DFT results

PBE0@PBE run on BaSb₂O₆ [P3̄1m], in the unit cell of SrSb₂O₆ finished: computed minimum direct band gap = 5.412 eV
WC run on HfVSiGe [Pmm2], (001) biaxial strain, ε = +3.6% finished: DOS within ~0.2 eV of EF = 0.500 states/eV per atom
LDA run on 1T-PdSe₂, at 3 GPa (remark: doubtful) finished: average vF = 5.547 10⁵ m/s
GGA-PBE run on IrCoAgAl [F4̄3m] finished: net magnetic moment μ = 0.31 Bohr magnetons per atom
r²SCAN run on MoCrO6 [Amm2], -0.75% biaxial strain in the (001) plane finished: hole effective mass mh* harmonically averaged over directions = 1.528 m_e, elastic strain energy = 0.952 meV/atom, half-trace of the in-plane stress tensor (compression negative) = -1.294 GPa
r2SCAN+D3(BJ) run on SrHgPBr [Pmm2] finished: electron effective mass = 0.29 m_e
GFN1-xTB (tight binding) run on NbMoS₂Se₂ [P6̄m2] finished: atomic volume = 17.8 Å3/atom
GGA-PBE run on IrMn [P4/mmm] (remark: doubtful: the run may have ended in a false, metastable or unconverged electronic or spin state) finished: DOS within ~0.4 eV of EF = 1.066 states/eV per atom, largest local magnetic moment (spin contribution) = 2.850 Bohr magnetons
GGA-PBE run on CoPtFe₂ [P2/m] finished: E_form = -0.04 eV per atom
PET-OMAD-S (machine-learned potential) run on Pb₃O₄ [P4₂/mbc] finished: atomic volume = 18.7 Å3/atom [experimental value: volume = 18.20 Å³/atom (293 K, diffraction)]
B3PW91 run on zinc-blende GaP (remark: doubtful: the step to a band edge, which was taken from another method's bands, may not hold here) finished: computed VBM–CBM gap = 2.72 eV [experimental value: band gap = 2.25 eV (zincblende, indirect)]
GGA-PBE run on TiCrP4 [Pnnm] finished: atomic volume = 13.9 Å3/atom
r²SCAN run on La₂ScAlO₆ [P4/mmm], at 5 GPa finished: lattice parameter a = 3.916 angstrom, c-axis length = 7.699 angstrom, theoretical density = 6.269 g cm⁻³, average nearest-neighbor distance = 2.059 angstrom, smallest first-neighbour distance of lanthanum = 2.701 angstrom, longest center-to-vertex distance in the La coordination polyhedron = 2.791 angstrom
r2SCAN+rVV10 run on SrSnO₂ [P4mm] finished: atomic volume = 17.0 Å3/atom
PET-OMat-S (machine-learned potential) run on Pt₂CoNiAl₄ [P4/mmm] finished: arithmetic mean of the Voigt and Reuss shear moduli = 62.13 GPa, E_VRH = 166.4 GPa, elastic stiffness coefficient c11 = 238.4 GPa, elastic stiffness coefficient c12 = 110.6 GPa, elastic stiffness coefficient c13 = 161.4 GPa, elastic stiffness coefficient c33 = 214.2 GPa
EAM (force field) run on FePtNi6 [Pmm2] finished: arithmetic mean of the Voigt and Reuss shear moduli = 65.07 GPa, E_VRH = 174.1 GPa
GGA-PBEsol run on KSrCO₃F [P6̄m2], ε = +4.5% along [0001], all other strain components zero finished: elastic strain energy = 8.242 meV/atom, tension-positive uniaxial stress = 3.720 GPa
MACE-MPA-0 (machine-learned potential) run on Cu₃Ag₃Sn₂ [P4mm] finished: atomic volume = 17.2 Å3/atom
r²SCAN run on MnFePd6 [Fm-3m], +3% biaxial strain in the (001) plane, other dimensions held finished: DOS within ~0.2 eV of EF = 0.656 states/eV per atom, largest local magnetic moment (spin contribution) = 4.162 Bohr magnetons
r²SCAN run on Li₃AgCr₂O₆ [C2/m] finished: largest local magnetic moment (spin contribution) = 2.200 Bohr magnetons
r2SCAN+D4 run on AuIn₂ [Fm3̄m] finished: elastic stiffness coefficient c44 = 26.27 GPa, Hill-averaged Poisson ratio = 0.357, polycrystalline longitudinal elastic wave velocity vl = 3.198 km/s, isotropic aggregate VS = 1.507 km/s, θD^el = 176.5 K [experimental value: Debye temperature = 187 K (CaF2 type, calorimetric, extrapolated to 0 K)]
RPBE+D4 run on wurtzite AlN finished: softest optical mode frequency at q = 0 (negative if unstable) = 233.6 cm-1, average ε∞ = 4.469 [experimental value: electronic permittivity = 4.6]
GGA-PBEsol run on La₃TiO₆ [P6̄2m] finished: DOS within ~0.2 eV of EF = 0.430 states/eV per atom, spin polarization P close to the Fermi level = 74.54 %, largest local magnetic moment (spin contribution) = 0.452 Bohr magnetons
MACE-MPA-0 (machine-learned potential) run on Mn3SnAs [R-3m] (remark: not the ground state; doubtful: it relaxed to a cell whose proportions differ from the given one's by over 8%) finished: E_form = 0.20 eV per atom